First-principles data

| compound | space group | system | method | remark | highest optical phonon frequency at Γ [cm-1] | observed |
|---|---|---|---|---|---|---|
| rhombohedral TaHfC2 | R-3m | - | vdW-DF-cx | without LO-TO splitting | 713 | - |
| wolframite-type TaGaO4 | P2/c | - | MACE-MPA-0 (machine-learned potential) | without LO-TO splitting | 796 | - |
| cubic Ga3ScC | Pm-3m | - | PET-OMat-S (machine-learned potential) | without LO-TO splitting | 284 | - |
| β-Si3N4 | - | +1% uniaxial strain along [0001] | PBEsol | without LO-TO splitting | 1031 | unstrained Si3N4 (beta, P63/m): highest zone-centre phonon 1045 cm⁻¹ (ceramic, 300 K, micro-Raman) |
| hexagonal BiPd | P6_3/mmc | - | PET-OMat-S (machine-learned potential) | without LO-TO splitting | 155 | - |
| SiGe | Cm | +1.6% biaxial strain in the (010) plane | PBE | without LO-TO splitting | 454 | Si0.5Ge0.5 (diamond-type random alloy, Fd-3m): highest zone-centre phonon 490 cm⁻¹ (film, 300 K, Raman scattering) |
| trigonal GaInPAs | P3m1 | -2.4% biaxial strain in the (0001) plane, other dimensions held | MACE-MPA-0 (machine-learned potential) | without LO-TO splitting | 312 | - |
| orthorhombic GaCsOS | Pmm2 | - | MACE-MPA-0 (machine-learned potential) | without LO-TO splitting | 398 | - |
| trigonal ZnMgPI | P3m1 | - | AM05 | without LO-TO splitting | 403 | - |
| β-MoGe2 | I4/mmm | +1% biaxial strain in the (001) plane, other dimensions held | PBEsol | without LO-TO splitting | 264 | - |
| tetragonal La2CaS4 | I-42d | +2% biaxial strain in the (001) plane, other dimensions held | PBEsol | without LO-TO splitting | 274 | - |
| monoclinic ZnMgSi2O6 | Cm | - | MACE-MPA-0 (machine-learned potential) | without LO-TO splitting | 975 | - |